First-principles data

r²SCAN+rVV10 predicts that NiMg2O3 (No. 71) (under uniaxial strain of -0.5% in the [100] direction) has a largest atomic spin magnetic moment of 1.634 μ_B, a total energy per atom referenced to zero strain of 0.230 meV/atom and a longitudinal stress in uniaxial tension (+) or compression (−) of -1.617 GPa.
When MnBa2TeO6 (Fm-3m) is measured, the ordered moment is 4.34 μB (for Mn, 2.1 K, neutron powder diffraction). TASK gives MnBa2TeO6 (No. 225) (remark: not the ground state) a largest atomic spin magnetic moment of 4.533 μ_B.
hybrid DFT (HSE06) predicts that Sr2CrO2Cl2 (I4/mmm) (on the lattice of Sr2CoO2Cl2) has a largest atomic spin magnetic moment of 3.235 μ_B.
hybrid DFT (HSE06) gives InGeCrF6 (P3) (+0.75% uniaxial strain along [11-20]) a largest atomic spin magnetic moment of 2.578 μ_B.
mBJ gives AlCoMn2 (No. 216) (under uniaxial strain of +1% in the [001] direction) a largest atomic spin magnetic moment of 3.319 μ_B.
In the lab, CuC2N2S2 (triclinic chain structure, P-1) shows an ordered moment of 0.3 μB (for Cu, 1.4 K, powder neutron diffraction). hybrid DFT (HSE06) predicts that CuC2N2S2 (No. 12) has a largest atomic spin magnetic moment of 0.672 μ_B.
r²SCAN+rVV10 gives RbCrF6 (R-3) a largest atomic spin magnetic moment of 0.906 μ_B.
DFT (LDA) gives ZnNi4Yb (No. 216) (remark: 4f moments left out) a largest atomic spin magnetic moment of 0.000 μ_B.
hybrid DFT (HSE06) predicts that FeLaBaO4 (No. 107) has a largest atomic spin magnetic moment of 4.095 μ_B.
PBE0 gives FeO2 (P42nm) (+1.6% uniaxial strain along [100]) a largest atomic spin magnetic moment of 1.877 μ_B.
PBEsol+SOC gives Heusler InAu2Ce a largest atomic spin magnetic moment of 0.429 μ_B and a highest atom-resolved orbital moment mL in absolute value of 0.355 μ_B.
DFT-PBEsol gives manganese(II) niobate (No. 12) a largest atomic spin magnetic moment of 4.140 μ_B.
HSEsol gives MnCr2Te4 (P-1) a largest atomic spin magnetic moment of 4.517 μ_B.
optB88-vdW gives Mn4CdMgTe6 (No. 156) (remark: not the ground state) a largest atomic spin magnetic moment of 4.308 μ_B.
DFT-PBEsol predicts that PbMn3 (No. 225) (remark: not the ground state) has a largest atomic spin magnetic moment of 2.747 μ_B.
PBEsol+SOC gives VNbSc2Si2 (No. 115) (remark: doubtful) a largest atomic spin magnetic moment of 0.129 μ_B.